La$_{2}$Sc$_{2}$Ge$_{2}$N in I4/mmm / r2SCAN / calculated band gap 0.00 eV
stannite Cu$_{2}$HgSnSe$_{4}$ / r2SCAN / lattice constant a 5.864 Å / lattice constant c 11.48 Å / density 6.411 g/cm³ / mean distance to the nearest neighbour 2.473 Å [measured: a = 5.825 Å (tetragonal), density 6.514 g/cm³ (tetragonal, calculated from X-ray lattice parameters)]
ZrTiAu in I4mm, on the lattice of ZrTiPd / LDA / mean Fermi velocity 3.091 10⁵ m/s
CaNiSi$_{2}$ in R$\bar{3}$m / HSE06 / bulk modulus 89 GPa
SrVF$_{6}$ in R$\bar{3}$m, on the lattice of BaVF6 / r2SCAN / net magnetic moment 0.12 μB per atom
indium nitride in F$\bar{4}$3m, -1.5% biaxial strain in the (110) plane / SevenNet-l3i5 (machine-learned potential) / energy relative to the unstrained cell 4.873 meV/atom / mean in-plane stress, positive in tension -3.214 GPa
AgTlSe$_{2}$ in R$\bar{3}$m, +1.2% biaxial strain in the (11-20) plane / PBEsol (remark: without LO-TO splitting) / highest zone-center phonon frequency 139 cm⁻¹
PtPd in I41/amd / WC / calculated band gap 0.00 eV
BaPtTlSn$_{2}$ in Imm2 / r2SCAN / formation energy -0.63 eV per atom
NbCu$_{2}$ in P6/mmm / r²SCAN+rVV10 / formation energy 0.01 eV per atom
SiC in P-6m2, -3% uniaxial strain along [0001] / HSE12 / calculated smallest direct gap 2.993 eV [measured: unstrained SiC (cubic, F-43m): smallest direct gap 6.0 eV (300 K)]
CuAu-ordered copper gallium sulfide / PBEsol (remark: without LO-TO splitting) / highest zone-center phonon frequency 337 cm⁻¹ [measured: CuGaS2 (chalcopyrite, I-42d): highest zone-centre phonon 372 cm⁻¹ (Raman spectroscopy)]
Ag$_{2}$CdSiS$_{2}$Te$_{2}$ in Fmm2 / PET-OMAD-S (machine-learned potential) / elastic Debye temperature 188.8 K
CaPbCdO$_{2}$Br$_{2}$ in Cm / SevenNet-l3i5 (machine-learned potential) / bulk modulus 27 GPa
Ba$_{2}$TiNbO$_{6}$ in Fm$\bar{3}$m / MACE-MPA-0 (machine-learned potential) / lowest optical phonon at the zone centre (negative if imaginary) 115.2 cm⁻¹
In2Ga3As4Sb in R3m, -1% biaxial strain in the (0001) plane / r2SCAN / strain normal to the (0001) plane 0.502 %
copper scandium oxide in C2/m / rigid-ion Morse (force field) / volume 12.7 Å³ per atom [measured: CuScO2 (P63/mmc): volume 12.74 Å³/atom (290 K, diffraction)]
Ir$_{3}$Pd$_{3}$Ge$_{2}$Si in P$\bar{6}$ / HSE06 (remark: doubtful: it includes the strain energy of another functional's geometry) / formation energy -0.48 eV per atom
InAl3Sb4 in I-42m / PBEsol (remark: doubtful) / mean electronic relative permittivity 13.04 / long-wavelength refractive index (mean over directions) 3.612
Ca2SnO4 in Pbam / PBEsol (remark: without LO-TO splitting) / highest zone-center phonon frequency 600 cm⁻¹
Sc$_{6}$YInO$_{12}$ in R$\bar{3}$, on the lattice of Sc6YGaO12 / HSEsol / calculated smallest direct gap 6.263 eV
La$_{6}$As$_{2}$Se$_{3}$S in C2 / PBEsol / density of states within about 0.4 eV of the Fermi level 0.483 states/eV per atom / shear modulus (Hill average) 40.80 GPa / Young's modulus (Hill average) 104.0 GPa / Poisson's ratio (Hill average) 0.275 / longitudinal speed of sound in a polycrystal 4.542 km/s / transverse speed of sound in a polycrystal 2.532 km/s
YTi5Al4 in P4/mmm / PBEsol / density of states within about 0.2 eV of the Fermi level 1.036 states/eV per atom / shear modulus (Hill average) 52.86 GPa / Young's modulus (Hill average) 135.4 GPa / elastic constant C11 172.1 GPa / elastic constant C12 51.47 GPa / elastic constant C13 82.76 GPa
AuSn2In in P4/mmm / r2SCAN / density of states within about 0.2 eV of the Fermi level 0.384 states/eV per atom / Drude plasma energy (mean over directions) 8.782 eV / Drude plasma energy (in the basal plane) 8.769 eV / Drude plasma energy (along c) 8.806 eV / resistivity times mean free path, ρλ (mean over directions) 8.899 10⁻¹⁶ Ω m² / resistivity times mean free path, ρλ (in the basal plane) 8.825 10⁻¹⁶ Ω m²
CoAgInSe3 in Cm / optB86b-vdW (remark: not the ground state) / calculated band gap 0.00 eV
ordered Sr$_{0.25}$Ca$_{0.75}$S in P4/mmm, +1.5% uniaxial strain along [110] / PBEsol / energy relative to the unstrained cell 1.964 meV/atom / uniaxial stress, positive in tension 1.735 GPa
Mg$_{3}$Co$_{2}$Ga in P4/mmm / LDA / net magnetic moment 0.15 μB per atom
RuRh3 in Pmmm / PBEsol / density of states within about 0.2 eV of the Fermi level 1.104 states/eV per atom / mean Fermi velocity 4.642 10⁵ m/s / shear modulus (Hill average) 192.6 GPa / Young's modulus (Hill average) 478.3 GPa / Drude plasma energy (mean over directions) 8.262 eV / resistivity times mean free path, ρλ (mean over directions) 4.335 10⁻¹⁶ Ω m²
MgCdZnO3 in P3m1 / HSE06 / calculated band gap 1.86 eV
CsRbLiInH$_{6}$ in P3m1, +1.6% biaxial strain in the (0001) plane / WC / calculated band gap 1.40 eV
Pd$_{7}$Li in Fm$\bar{3}$m / r2SCAN (remark: without LO-TO splitting) / highest zone-center phonon frequency 322 cm⁻¹
Mg2Zn4Se3Te3 in P3m1 / r2SCAN / volume 27.0 Å³ per atom